TiCsF<sub>4</sub> (P4/nmm) was studied in HSE06 hybrid DFT, where its calculated band gap equals 3.5 eV. Ag<sub>2</sub>LaCa<sub>2</sub> (P4/mbm) was studied in r2SCAN meta-GGA (remark: metallic, and in good metals electrons carry most of the heat), where its bulk over shear modulus equals 2.35, its longitudinal sound speed equals 3.49 km/s, its transverse sound speed equals 1.82 km/s, its mean sound speed equals 2.04 km/s, its Debye temperature equals 197 K and its minimum lattice thermal conductivity equals 0.42 W/(m K). Within r2SCAN+rVV10, C<sub>2</sub>H<sub>10</sub>Cl<sub>2</sub>N<sub>2</sub>Pt (P4/mnc) is found to have a mean Bader charge (N) of -1.06 e, a mean Bader charge (H) of 0.20 e, a mean Bader charge (Pt) of 0.64 e, a mean Bader charge (C) of 0.26 e and a mean Bader charge (Cl) of -0.55 e. La8CoNiPt2 (P2/m) was studied in r2SCAN meta-GGA, where its states at the Fermi level per eV per atom of its element (La 5d) equals 0.81, its states at the Fermi level per eV per atom of its element (La 4f) equals 0.083, its states at the Fermi level per eV per atom of its element (Co 3d) equals 0.32, its states at the Fermi level per eV per atom of its element (Ni 3d) equals 0.23 and its states at the Fermi level per eV per atom of its element (Pt 5d) equals 0.10. Within r2SCAN meta-GGA, SnPb<sub>2</sub>O<sub>4</sub> (P4<sub>2</sub>/mbc) is found to have a gap slope with pressure of 21.9 meV/GPa, a calculated gap slope with log volume of -1.25 eV, a calculated least direct gap slope with log volume of -1.54 eV and a hydrostatic bulk modulus of 57.2 GPa. In the lab, SnPb2O4 (orthorhombic ambient phase, Pbam) shows a bulk modulus of 36 GPa (high-pressure powder X-ray diffraction). CaPt5As (P4/mmm) was studied in r2SCAN meta-GGA, where its states at the Fermi level equals 0.32 per eV per atom. Within HSE06 hybrid DFT, TaAlBaO<sub>5</sub> (C2/c) is found to have a calculated band gap of 5.3 eV. Within r2SCAN+rVV10, NiLaBaSe<sub>3</sub> (Cmcm) is found to have an electron mass (along b) of 1.7 m_e, an electron mass (along a) of 1.7 m_e and an electron mass (along c) of 2.3 m_e. Ti<sub>4</sub>InSe<sub>8</sub> (R-3m) was studied in r2SCAN+rVV10, where its volume equals 24 Å³ per atom. Within r2SCAN+rVV10, NH<sub>4</sub>Sn(C<sub>2</sub>O<sub>4</sub>)F (P2<sub>1</sub>/c) is found to have a calculated band gap of 2.8 eV. Within r2SCAN+rVV10, NbPb<sub>2</sub>K<sub>3</sub>S<sub>6</sub> (C2/m) is found to have a volume of 26 Å³ per atom. Li<sub>2</sub>MnS<sub>2</sub>O<sub>8</sub> (P2<sub>1</sub>/c) was studied in r2SCAN+U, where its elastic constant (C44) equals 40.6 GPa, its elastic constant (C55) equals 22.7 GPa, its elastic constant (C66) equals 25.1 GPa, its elastic constant (C15) equals 3.0 GPa, its elastic constant (C25) equals 0.2 GPa and its elastic constant (C35) equals -1.8 GPa. Cu<sub>2</sub>Ba<sub>3</sub>F<sub>12</sub> (Pnnm) was studied in r2SCAN meta-GGA, where its net moment equals 0.0 μB per atom. Y2MgIr3Ge4 (P-4m2) was studied in r2SCAN meta-GGA, where its field gradient Vzz (Y) equals 3.84 ×10²¹ V/m², its field gradient's asymmetry (Y) equals 0.19, its field gradient Vzz (Mg) equals 0.77 ×10²¹ V/m², its field gradient's asymmetry (Mg) equals 0.00, its quadrupole coupling size (Mg) equals 3.70 MHz and its highest NQR line (Mg) equals 1.11 MHz. Within r2SCAN meta-GGA, ZnSr<sub>2</sub>Ba<sub>5</sub> (Pbam) is found to have a volume of 55 Å³ per atom. ZnMg<sub>6</sub>Sr<sub>2</sub> (C2/m) was studied in r2SCAN meta-GGA, where its interband ε2 (3 eV) equals 5.6 and its interband ε2 (5 eV) equals 1.6.